vdW-DF3-opt2 gives CuCrO2 in R-3m a spin moment of chromium of 2.29 μ_B. When it is measured, the ordered moment is 2.8 μB (single crystal, for Cr, 5 K, neutron diffraction).
vdW-DF-cx predicts that UN in Fm-3m has a spin moment of uranium of 1.02 μ_B. Measurements on UN (Fm-3m) find an ordered moment of 0.75 μB (NaCl type, for U, extrapolated to 0 K, neutron diffraction).
LC-ωPBE gives RbSc(SeO3)2 in P63mc (on the r2SCAN structure) a theoretical band gap E<sub>g</sub> of 11.50 eV. Experiment gives it an optical gap of 4.9 eV (298 K, UV-vis diffuse reflectance).
DFT-HSE06 predicts that B1 sodium chloride has a zone-centre transverse optical phonon frequency of 157 cm^-1. Measurements on it find a zone-centre TO phonon of 162 cm⁻¹ (NaCl type).
r2SCAN+D3 predicts that Ba2InSbSe5 in Cmc21 has a ΔE<sub>f</sub> of -1.41 eV/atom.
DFT-r2SCAN gives InF<sub>3</sub> (indium fluoride) in R-3c an E<sub>coh</sub> of 4.04 eV/atom. Experimentally, it has a cohesive energy of 4.31 eV per atom (heats of formation).
DFT-HSE06 predicts that ZrSe<sub>3</sub> (zirconium triselenide) in P2<sub>1</sub>/m has a theoretical band gap E<sub>g</sub> of 1.22 eV. As measured, it has a band gap of 1.1 eV (single crystal, 295 K, optical absorption).
AM05 predicts that TiS<sub>3</sub> (titanium trisulfide) in P2<sub>1</sub>/m (remark: it relaxed far from the starting structure; without LO-TO splitting) has a highest-frequency Γ mode without LO–TO splitting of 551 cm^-1. In the lab, it shows a highest zone-centre phonon of 562 cm⁻¹ (298 K, Ag mode, Raman).